Simulation summary

Q: What does revM06 give for tetragonal ordered Ge0.5Si2Sn0.5C2 (#82)?
A: The calculated band-gap energy is 3.13 eV.

Task: estimate the HSE06+D3(BJ) result for NbO2 (R3m).
Answer: calculated band-gap energy 0.00 eV
Experiment gives NbO2 (I41/a) a band gap of 0.88 eV.

Q: What does GW (G0W0@PBE) give for tetragonal GeS2 (#122) (at 2 GPa)?
A: The calculated band-gap energy is 3.62 eV.
Experiment gives GeS2 (amorphous) at ambient pressure an optical gap of 3.07 eV (298 K, Tauc gap).

Task: estimate the HISS result for HfV3CN3 (Amm2).
Answer: calculated band-gap energy 0.00 eV

Task: estimate the HSE12 result for hexagonal InPdTi (#194) (on the lattice of TiPdAl).
Answer: calculated band-gap energy 0.00 eV

Q: What does LDA give for rock-salt SrS (Fm-3m) (+1.6% uniaxial strain along [111])?
A: The calculated band-gap energy is 2.29 eV.
Experiment gives unstrained SrS (Fm-3m) a band gap of 4.1 eV.

Q: What does HSEsol give for tetragonal Ag2BInSe4 (#82)?
A: The calculated band-gap energy is 1.41 eV.

Task: estimate the r2SCAN+D3(BJ) result for tetragonal ordered Zn0.4Cd0.6Te (#119).
Answer: calculated band-gap energy 1.37 eV
In the lab, Zn0.4Cd0.6Te (alloy, F-43m) shows a band gap of 1.84 eV (film, 4.5 K, exciton photoluminescence plus binding energy).

Q: What does PBEsol+DMFT give for orthorhombic C4Si3Ti (#25)?
A: The calculated band-gap energy is 1.24 eV.

Task: estimate the vdW-DF-cx result for orthorhombic BrCsI2K2 (#71).
Answer: calculated band-gap energy 3.81 eV

Task: estimate the LDA result for monoclinic MoSe4Zr (#12).
Answer: calculated band-gap energy 0.00 eV

Q: What does DD-r2SCANH give for monoclinic O4Sn3Zn (#6)?
A: The calculated band-gap energy is 2.21 eV.

Task: estimate the optB88-vdW result for orthorhombic BaSn2 (#62).
Answer: calculated band-gap energy 0.00 eV

Q: What does HSE06 give for tetragonal Ga3PtSr (#107) (at 5 GPa)?
A: The calculated band-gap energy is 0.00 eV.

Q: What does HSE06 give for orthorhombic ordered Cd0.75Zn0.25Te (#38) (+1.5% uniaxial strain along [100])?
A: The calculated band-gap energy is 1.53 eV.

Q: What does HSE06 give for cubic BeS4Zn3 (#215) (+1.6% uniaxial strain along [001], other dimensions held)?
A: The calculated band-gap energy is 3.91 eV.